Simulation summary

crystal & symmetry & case & method & remark & result & measured \\
\hline
hexagonal strontium telluride & P6$_{3}$/mmc, #194 & uniaxial [11$\bar{2}$0] strain of +1.2% & evGW0@r2SCAN & - & calculated band gap E$_{g}$ 3.24 eV & unstrained SrTe (Fm-3m): smallest direct gap = 3.6 eV (optical spectroscopy) \\
tetragonal Sc$_{2}$Ir & I4/mmm, #139 & - & DFT (r2SCAN) & - & room-temperature resistivity 36.5 μΩ cm & - \\
orthorhombic MgSn$_{2}$O$_{3}$ & Pmm2, #25 & - & WC & doubtful: it includes the strain energy of another functional's geometry & ΔE$_{f}$ -1.59 eV atom⁻¹ & - \\
tetragonal Zn$_{2}$Pt$_{5}$Cu & I4/mmm, #139 & - & rVV10 & - & calculated band gap E$_{g}$ 0.00 eV & - \\
orthorhombic ordered In$_{0.25}$Al$_{0.25}$Ga$_{0.5}$P & Pmm2, #25 & - & r2SCAN+D4 & - & relative permittivity ε$_{r}$ (electronic contribution, averaged over directions) 8.888; n$_{∞}$ (orientational average) 2.981 & - \\
InGa2Zn & R-3m & - & mBEEF & doubtful: the cell isn't fully relaxed & N(E) within ~0.2 eV of E$_{F}$ 0.347 states/eV per atom; average band velocity magnitude at E$_{F}$ 13.81 10⁵ m/s & - \\
trigonal WSn$_{2}$SSe$_{5}$ & P3m1, #156 & - & r2SCAN+rVV10 & - & mass density 6.564 g/cc; mean NN distance 2.623 angstrom; unit-cell parameter a 3.663 angstrom; c-axis length 18.46 angstrom; average W-site bond length (6 nearest neighbors) 2.591 angstrom & - \\
trigonal Mo$_{2}$Ru & P$\bar{3}$m1, #164 & - & hybrid DFT (HSE06) & - & ΔE$_{f}$ 0.20 eV atom⁻¹ & - \\
tetragonal CaZn$_{2}$GaSi & I$\bar{4}$m2, #119 & - & DFT-PBEsol & - & N(E) within ~0.2 eV of E$_{F}$ 0.229 states/eV per atom; intraband plasma frequency ω$_{p}$ (isotropic average) 5.554 eV; ω$_{p}$ (basal plane) 6.596 eV; ħω_p,c 2.357 eV; (ρλ)_avg over directions 16.57 10⁻¹⁶ Ω m²; (ρλ)_ab 12.18 10⁻¹⁶ Ω m² & - \\
rhombohedral In$_{5}$N$_{4}$P & R3m, #160 & uniaxial [0001] strain of -1.5% & r2SCAN+D4 & - & atomic volume 17.1 Å³/atom & - \\
cubic TaCoSi & F$\bar{4}$3m, #216 & - & DFT (r2SCAN) & - & mass density 10.18 g/cc; mean NN distance 2.421 angstrom; unit-cell parameter a 5.592 angstrom; average Ta-site bond length (4 nearest neighbors) 2.421 angstrom & - \\
monoclinic ordered Zn$_{0.4}$Cd$_{0.6}$Se$_{0.2}$S$_{0.8}$ & Cm, #8 & - & optPBE-vdW & - & ΔE$_{f}$ -0.77 eV atom⁻¹ & - \\
trigonal Ta$_{2}$Nb$_{3}$TiC$_{6}$ & P3m1, #156 & - & MACE-MPA-0 (machine-learned potential) & - & lowest zone-center optical phonon frequency (negative if imaginary) 82.89 cm^-1 & - \\
tetragonal Ca$_{3}$STe$_{2}$ & I4/mmm, #139 & - & DFT-PBEsol & - & directionally averaged hole effective mass (harmonic mean) 0.314 m_0; polycrystalline shear modulus in the Voigt-Reuss-Hill approximation 28.99 GPa; Young's modulus E in the Hill approximation 71.41 GPa; C11 80.26 GPa; C12 35.22 GPa & - \\
monoclinic KAgAlF$_{6}$ & C2, #5 & - & DFT (LDA) & - & atomic volume 14.8 Å³/atom & - \\
tetragonal In$_{2}$CdF$_{4}$ & I4/mmm, #139 & ε$_{biax}$ = +2.4% in the (001) plane & r2SCAN+rVV10 & without LO-TO splitting & ω$_{max}$(Γ) 363 cm^-1 & - \\
tetragonal CaYSe$_{2}$ & P4/mmm, #123 & - & RPA@r2SCAN & - & ΔE$_{f}$ -2.10 eV atom⁻¹ & - \\
monoclinic SrTaO$_{2}$ & C2/m, #12 & - & hybrid DFT (HSE06) & - & atomic volume 13.0 Å³/atom & - \\
orthorhombic Cu$_{2}$ZnSnSe$_{2}$S$_{2}$ & Fmm2, #42 & superlattice, 1/1 stacking & DFT (r2SCAN) & - & mean Se–neighbor distance (4 nearest neighbors) 2.467 angstrom & - \\
trigonal rubidium silicide & P3m1, #156 & - & rev-vdW-DF2 & - & N(E) within ~0.2 eV of E$_{F}$ 0.373 states/eV per atom; average band velocity magnitude at E$_{F}$ 3.705 10⁵ m/s & - \\
In3Ga2As5 & R3m & - & B1WC & - & calculated minimum direct energy gap 0.361 eV & - \\
trigonal Co$_{5}$IrNi$_{3}$ & P31m, #157 & - & DFT-PBEsol & - & compression modulus 240 GPa & - \\
tetragonal AlB$_{4}$N$_{5}$ & I$\bar{4}$m2, #119 & ε$_{biax}$ = -2.25% in the (001) plane & DFT-PBEsol & - & atomic volume 6.5 Å³/atom & - \\
monoclinic LaLu$_{2}$F$_{3}$At$_{6}$ & Cm, #8 & - & rVV10 & - & ΔE$_{f}$ -2.25 eV atom⁻¹ & - \\
tetragonal ScCuSe$_{2}$ & P$\bar{4}$2$_{1}$m, #113 & at the lattice parameters of ScCuS$_{2}$ & GAM & without LO-TO splitting & ω$_{max}$(Γ) 263 cm^-1 & - \\
Hf3ZrS8 & P-3m1 & - & HSE06+D3(BJ) & - & ΔE$_{f}$ -1.88 eV atom⁻¹ & - \\
tetragonal Zn$_{2}$OS & I$\bar{4}$2d, #122 & - & r2SCAN+D3(BJ) & - & atomic volume 15.0 Å³/atom & - \\
monoclinic HfNiTi$_{2}$Si$_{4}$ & Pm, #6 & - & DFT-PBEsol & - & lowest zone-center optical phonon frequency (negative if imaginary) 93.46 cm^-1; electron-phonon coupling parameter 0.519; mean free path of electrons at 300 K 2.672 nm & - \\
orthorhombic Ir$_{2}$AgZn$_{4}$ & Cmmm, #65 & - & DFT-PBEsol & - & room-temperature resistivity 5.7 μΩ cm & - \\
tetragonal Ba$_{2}$Sr$_{2}$P$_{2}$O & I4/mmm, #139 & ε$_{biax}$ = +2% in the (001) plane & hybrid DFT (HSE06) & without LO-TO splitting & ω$_{max}$(Γ) 300 cm^-1 & - \\
trigonal BaLaNi$_{2}$Bi$_{2}$ & P$\bar{3}$m1, #164 & - & DFT (r2SCAN) & - & atomic volume 27.4 Å³/atom & - \\
orthorhombic Si$_{2}$CN$_{4}$ & Aea2, #41 & under uniaxial strain of +2.4% in the [100] direction, other dimensions fixed & DFT (r2SCAN) & without LO-TO splitting & ω$_{max}$(Γ) 2315 cm^-1 & - \\